DFT results

mBEEF predicts that a free-standing 2D crystal of ordered Hf0.6Ti0.4S0.4Se1.6 [C2/m, no. 12] (2-layer slab) has a theoretical smallest valence-to-conduction band gap at the same k-point of 0.394 eV. DFT-r2SCAN predicts that Zr3Ti2Zn [P4/mmm, no. 123] has an average DOS within approximately ±0.2 eV of the Fermi level of 1.304 states/eV per atom. DFT-r2SCAN predicts that the (110) face of HgGeSb2 [I-42d, no. 122] (4.5 Å thick) has a surface formation energy of 0.34 J/m². DFT-r2SCAN gives the (101) face of CaSc4Zn5 [P4/mmm, no. 123] (9.9 Å thick) a surface formation energy of 1.48 J/m². r2SCAN+rVV10 gives a free-standing 2D crystal of MnPtSe4 [C2/m, no. 12] (2-layer slab) (remark: not the ground state) a magnetic moment per atom of 0.50 Bohr magnetons per atom. DFT-PBEsol gives the (001) face of scheelite-type BaMoO4 [I4_1/a, no. 88] (6.3 Å thick) an E_vac − E_CBM of 2.78 eV. r2SCAN+SOC predicts that the (101) face of B11 TiAg (8.1 Å thick) (remark: doubtful: it includes the strain energy of another functional's geometry) has a surface formation energy of 1.82 J/m². GAM predicts that Mn2Zr3S8 [C2/m] has a formation energy per atom of -1.00 eV/atom. DFT-r2SCAN gives Mg6Se4TeS [Cm, no. 8] a bulk modulus K of 49 GPa. DFT-r2SCAN gives the neutral Rb vacancy in RbPt2Se3 [R-3m, no. 166] (24 atoms per supercell) a mean radial displacement of the defect's first coordination shell (positive outward) of -0.014 Å and a maximum change in position of a host atom of 0.081 Å. SevenNet-0+D3(BJ) (machine-learned potential) gives the (010) face of Cd2HgS3 [Cmc2_1, no. 36] (3.6 Å thick) a surface formation energy of 0.36 J/m². DFT-r2SCAN predicts that the (100) face of IrB [P4/nmm, no. 129] (12.8 Å thick) has an average DOS within approximately ±0.2 eV of the Fermi level of 0.367 states/eV per atom. r2SCAN+SOC gives the (11-20) face of KTlCl2 [R3m, no. 160] (10.8 Å thick) an E_vac − E_VBM of 5.91 eV. DFT-HSE06 gives substitutional S on the Br site in Cs2PdI2Br4 [I4/mmm, no. 139] (substitution level 1/16) (remark: doubtful: it includes the strain energy of another functional's geometry) a ΔE_sub of 2.06 eV. PET-OMat-S (machine-learned potential) predicts that Ti6Ir5 [Cmmm, no. 65] has a lowest Γ-point phonon frequency excluding acoustic modes (imaginary reported as negative) of 77.20 cm⁻¹. PET-MAD-S 1.6 (machine-learned potential) gives TaNb2Ge2 [P4/mbm] a lowest Γ-point phonon frequency excluding acoustic modes (imaginary reported as negative) of 90.70 cm⁻¹. DFT-r2SCAN gives substitutional Ni on the Ir site in SrRu2IrGa4 [R-3m, no. 166] (substitution level 1/4) a unit-cell parameter a of 4.209 Å, a unit-cell edge length c of 27.67 Å, a ⟨d⟩ from the doped site to its 8 NNs of 2.556 Å and a change in cell volume per atom of -0.732 %. HSEsol gives Rb2In2As2O [C2/m, no. 12] a theoretical band gap Eg of 1.41 eV. DFT-PBEsol predicts that BaAg5Ga2 [Immm, no. 71] has a formation energy per atom of -0.15 eV/atom. DFT-HSE06 gives the neutral K vacancy in K2Na3AuO4 [C2/m, no. 12] (relative to the pure elements, supercell of 30 atoms) (remark: doubtful: it includes the strain energy of another functional's geometry) a ΔEf of 2.67 eV. BEEF-vdW gives the (001) face of scheelite GdVO4 (8.5 Å thick) an E_vac − E_VBM of 7.46 eV. PBEsol+DMFT predicts that Zr2PdAl [P4/mmm, no. 123] has a highest long-lived on-site d-electron moment in the paramagnetic (PM) phase of 0.000 Bohr magnetons, a largest unscreened (instantaneous) d-shell local moment of 0.791 Bohr magnetons and an effective mass enhancement of 1.006. DFT-HSE06 gives Cu substituting for V in zircon-type ScVO4 [I41/amd] (1 in 8) a theoretical widest band gap in the vicinity of the Fermi level of 2.599 eV and a theoretical electronic gap between occupied and empty levels of 1.720 eV. Experimentally, undoped ScVO4 (I41/amd) has an optical gap of 3.49 eV (77 K, lowest band of the luminescence excitation spectrum). DFT-PBEsol gives Zn3Se2Te [F222, no. 22] a theoretical band gap Eg of 0.99 eV.